Simulation summary

Calculations on trigonal caesium antimony chloride [No. 150] with DFT-HSE06 yield a computed widest gap near the Fermi level of 2.869 eV and a computed gap between filled and empty levels of 2.869 eV. As measured, it has an optical gap of 2.96 eV (powder, diffuse reflectance).